Computed values

## HfTaVC$_{3}$ (P3m1)
PET-OMat-S (machine-learned potential) results
G$_{H}$: 184.2 GPa
Young's modulus (Voigt–Reuss–Hill average): 449.3 GPa
elastic constant C$_{11}$: 501.9 GPa
elastic constant C$_{12}$: 145.7 GPa
elastic constant C$_{13}$: 156.3 GPa
elastic constant C$_{33}$: 480.0 GPa

## TiAl3O6 (R3)
SevenNet-l3i5 (machine-learned potential) results
G$_{H}$: 107.3 GPa
Young's modulus (Voigt–Reuss–Hill average): 277.5 GPa
elastic constant C$_{11}$: 394.8 GPa
elastic constant C$_{12}$: 177.5 GPa
elastic constant C$_{13}$: 129.8 GPa
elastic constant C$_{33}$: 356.2 GPa

## cubic indium nitride
PET-OMat-S (machine-learned potential) results
G$_{H}$: 55.32 GPa
Young's modulus (Voigt–Reuss–Hill average): 143.8 GPa
E − E$_{WZ}$: 5.49 meV atom⁻¹
ν$_{H}$: 0.300
empirically estimated Vickers hardness: 8.354 GPa
aggregate compressional wave velocity V$_{P}$: 5.400 km s⁻¹
measured: InN (P63mc): Vickers hardness 11.2 GPa

## pyrite-type CdSe$_{2}$
DFT (PBEsol) results
G$_{H}$: 19.56 GPa
Young's modulus (Voigt–Reuss–Hill average): 52.81 GPa
elastic constant C$_{11}$: 81.27 GPa
elastic constant C$_{12}$: 47.22 GPa
elastic constant C$_{44}$: 21.47 GPa

## MgZnSi2O6 (R3)
MACE-MPA-0+D3(BJ) (machine-learned potential) results
G$_{H}$: 99.43 GPa
Young's modulus (Voigt–Reuss–Hill average): 255.3 GPa
elastic constant C$_{11}$: 415.3 GPa
elastic constant C$_{12}$: 151.0 GPa
elastic constant C$_{13}$: 87.03 GPa
elastic constant C$_{33}$: 320.8 GPa

## HgZn$_{3}$STe$_{3}$ (Pmm2)
Stillinger-Weber (force field) results
G$_{H}$: 21.19 GPa
Young's modulus (Voigt–Reuss–Hill average): 56.69 GPa

## MoCrN$_{2}$ (Pmm2)
MACE-MPA-0 (machine-learned potential) results
G$_{H}$: 163.9 GPa
Young's modulus (Voigt–Reuss–Hill average): 424.6 GPa
ν$_{H}$: 0.295
aggregate compressional wave velocity V$_{P}$: 8.383 km s⁻¹
polycrystalline shear wave velocity: 4.519 km s⁻¹
Debye temperature (elastic): 719.4 K

## Ba3Mo2O7 (I4/mmm)
PET-OMAD-S (machine-learned potential) results
G$_{H}$: 64.06 GPa
Young's modulus (Voigt–Reuss–Hill average): 166.6 GPa
elastic constant C$_{11}$: 255.3 GPa
elastic constant C$_{12}$: 92.27 GPa
elastic constant C$_{13}$: 87.29 GPa
elastic constant C$_{33}$: 213.8 GPa

## Co$_{2}$PI (R$\bar{3}$m)
MACE-MPA-0 (machine-learned potential) results
G$_{H}$: 36.97 GPa
Young's modulus (Voigt–Reuss–Hill average): 96.64 GPa
elastic constant C$_{11}$: 192.3 GPa
elastic constant C$_{12}$: 89.97 GPa
elastic constant C$_{13}$: 34.38 GPa
elastic constant C$_{33}$: 105.6 GPa

## marcasite iron(II) disulfide (Pnnm)
DFT (PBEsol) results
G$_{H}$: 138.9 GPa
Young's modulus (Voigt–Reuss–Hill average): 329.1 GPa
ν$_{H}$: 0.184
aggregate compressional wave velocity V$_{P}$: 8.388 km s⁻¹
polycrystalline shear wave velocity: 5.218 km s⁻¹
measured: FeS2 (Pa-3): Poisson's ratio 0.16 (295 K, Voigt-Reuss-Hill average of measured elastic constants), transverse speed of sound 5.01 km/s (from the shear modulus and density); FeS2 (pyrite, Pa-3): shear modulus 132.5 GPa, Young's modulus 299.9 GPa, longitudinal speed of sound 8.1 km/s

## hexagonal H$_{4}$NF
PET-MAD-S 1.6 (machine-learned potential) results
G$_{H}$: 5.19 GPa
Young's modulus (Voigt–Reuss–Hill average): 14.77 GPa
elastic constant C$_{11}$: 41.02 GPa
elastic constant C$_{12}$: 30.59 GPa
elastic constant C$_{13}$: 26.81 GPa
elastic constant C$_{33}$: 38.82 GPa

## PbSe (Fm-3m), on the lattice of PbS
PET-OMat-S (machine-learned potential) results
G$_{H}$: 24.02 GPa
Young's modulus (Voigt–Reuss–Hill average): 64.32 GPa
elastic constant C$_{11}$: 170.9 GPa
elastic constant C$_{12}$: 14.30 GPa
elastic constant C$_{44}$: 7.72 GPa
ν$_{H}$: 0.339
measured: unstrained PbSe (Fm-3m): Young's modulus 64.3 GPa (polycrystal, resonant ultrasound spectroscopy), Poisson's ratio 0.27 (polycrystal, PECS sintered); unstrained PbSe (clausthalite, Fm-3m): shear modulus 25.9 GPa; unstrained PbSe (rock salt, Fm-3m): C11 123.7 GPa (298 K), C12 19.7 GPa (77.4 K), C44 15.9 GPa (298 K)

## PbLa$_{3}$ (Pm$\bar{3}$m)
PET-OMat-S (machine-learned potential) results
G$_{H}$: 18.44 GPa
Young's modulus (Voigt–Reuss–Hill average): 47.94 GPa
elastic constant C$_{11}$: 54.98 GPa
elastic constant C$_{12}$: 32.30 GPa
elastic constant C$_{44}$: 25.56 GPa
ν$_{H}$: 0.300

## PbSi2N4 (I-42d)
GFN1-xTB (tight binding) results
G$_{H}$: 64.64 GPa
Young's modulus (Voigt–Reuss–Hill average): 167.3 GPa
elastic constant C$_{11}$: 201.0 GPa
elastic constant C$_{12}$: 101.1 GPa
elastic constant C$_{13}$: 104.2 GPa

## VZr$_{2}$HfN$_{4}$ (Pmm2)
SevenNet-l3i5 (machine-learned potential) results
G$_{H}$: 106.7 GPa
Young's modulus (Voigt–Reuss–Hill average): 280.5 GPa
ν$_{H}$: 0.314
aggregate compressional wave velocity V$_{P}$: 6.788 km s⁻¹
polycrystalline shear wave velocity: 3.532 km s⁻¹
Debye temperature (elastic): 523.5 K

## ZrHfSr$_{2}$O$_{6}$ (Pmm2)
MACE-MPA-0 (machine-learned potential) results
G$_{H}$: 60.02 GPa
Young's modulus (Voigt–Reuss–Hill average): 157.8 GPa
ν$_{H}$: 0.315
aggregate compressional wave velocity V$_{P}$: 5.998 km s⁻¹
polycrystalline shear wave velocity: 3.120 km s⁻¹
Debye temperature (elastic): 425.6 K

## Al$_{6}$P$_{5}$As (P$\bar{4}$m2)
SevenNet-0 (machine-learned potential) results
G$_{H}$: 32.38 GPa
Young's modulus (Voigt–Reuss–Hill average): 86.14 GPa
elastic constant C$_{11}$: 132.8 GPa
elastic constant C$_{12}$: 50.77 GPa
elastic constant C$_{13}$: 69.56 GPa
elastic constant C$_{33}$: 115.5 GPa

## L12 Pt$_{3}$Fe (Pm$\bar{3}$m)
PET-OMat-S (machine-learned potential) results
remark: not the ground state
G$_{H}$: 80.79 GPa
Young's modulus (Voigt–Reuss–Hill average): 214.2 GPa
elastic constant C$_{11}$: 276.4 GPa
elastic constant C$_{12}$: 169.1 GPa
elastic constant C$_{44}$: 106.3 GPa

## Rb$_{4}$Br$_{3}$Cl (Im$\bar{3}$m)
MACE-MPA-0 (machine-learned potential) results
G$_{H}$: 9.55 GPa
Young's modulus (Voigt–Reuss–Hill average): 24.02 GPa
elastic constant C$_{11}$: 38.91 GPa
elastic constant C$_{12}$: 5.31 GPa
elastic constant C$_{44}$: 6.42 GPa
ν$_{H}$: 0.258

## CaYb (Pmmn)
DFT (PBEsol) results
G$_{H}$: 8.14 GPa
Young's modulus (Voigt–Reuss–Hill average): 21.00 GPa

## rock-salt lanthanum antimonide (Fm$\bar{3}$m)
r2SCAN+D4 results
G$_{H}$: 33.39 GPa
Young's modulus (Voigt–Reuss–Hill average): 83.68 GPa
elastic constant C$_{11}$: 136.7 GPa
elastic constant C$_{12}$: 16.30 GPa
elastic constant C$_{44}$: 22.02 GPa
ν$_{H}$: 0.253

## V$_{2}$RuHfS$_{8}$ (P2/m)
MACE-MPA-0 (machine-learned potential) results
G$_{H}$: 46.67 GPa
Young's modulus (Voigt–Reuss–Hill average): 116.4 GPa
ν$_{H}$: 0.247
aggregate compressional wave velocity V$_{P}$: 5.282 km s⁻¹
polycrystalline shear wave velocity: 3.060 km s⁻¹
Debye temperature (elastic): 387.9 K

## Sn3N4 (P31c)
SevenNet-l3i5 (machine-learned potential) results
G$_{H}$: 41.98 GPa
Young's modulus (Voigt–Reuss–Hill average): 111.3 GPa
elastic constant C$_{11}$: 166.1 GPa
elastic constant C$_{12}$: 81.34 GPa
elastic constant C$_{13}$: 73.98 GPa
elastic constant C$_{33}$: 170.3 GPa
measured: Sn3N4 (γ, spinel, Fd-3m): shear modulus 64 GPa (nanoindentation)

## PdZrS$_{4}$ (P2/m)
vdW-DF-C09 results
G$_{H}$: 27.86 GPa
Young's modulus (Voigt–Reuss–Hill average): 70.21 GPa
ν$_{H}$: 0.260